Simulation summary

GaCuSr₂ [R3m, no. 160]
functional: DFT (PBEsol)
elastic tensor component C33: 23.27 GPa
elastic tensor component C44: 5.25 GPa
Drude plasma energy ħω_p averaged over directions: 3.039 eV
Drude plasma frequency for light polarized in the basal plane: 3.088 eV
free-carrier plasma energy in the c direction: 2.939 eV
directionally averaged resistivity–mean free path product: 22.80 10⁻¹⁶ Ω m²

MgBaPH [P6₃mc, no. 186]
functional: DFT (PBEsol)
ΔEf: -0.81 eV/atom

gallium(III) sulfide [Pbcn, no. 60]
functional: DFT (PBEsol)
mean atomic volume: 17.4 A^3/atom
measured: Ga2S3 (Cc): volume 21.34 Å³/atom (294 K, diffraction)

Sn₂AgMgSr [I4̄m2, no. 119]
functional: PET-OMat-S (machine-learned potential)
remark: without LO-TO splitting
highest optical phonon frequency at Γ: 222 cm-1

Gd3CuAg2O6 [C2/m]
functional: HSE06 hybrid DFT
remark: doubtful
hole conductivity effective mass (directional harmonic mean): 3.527 m_e

ScY₃O [Pm3̄m, no. 221]
functional: BEEF-vdW
mean atomic volume: 23.2 A^3/atom

HfRh2Co [P4/mmm]
functional: DFT (PBEsol)
speed of sound (longitudinal, polycrystalline): 5.356 km s⁻¹
transverse acoustic velocity vT in polycrystalline form: 2.926 km s⁻¹
Debye temperature (elastic): 403.1 K

In2Ga2P2SbAs [P2]
functional: N12
ΔEf: -0.17 eV/atom

InFe₃ [Pm3̄m, no. 221]
functional: MACE-MPA-0 (machine-learned potential)
mean atomic volume: 14.0 A^3/atom

PdLaAs [I4₁md, no. 109]
functional: HISS
mean atomic volume: 22.6 A^3/atom

InPt₅ [P6̄2m, no. 189], (0001)-plane biaxial strain: -1.6%
functional: DFT (PBEsol)
softest optical mode frequency at q = 0 (negative if unstable): 54.47 cm-1

Ru2Si [Fm-3m]
functional: HISS
theoretical E_gap: 0.00 eV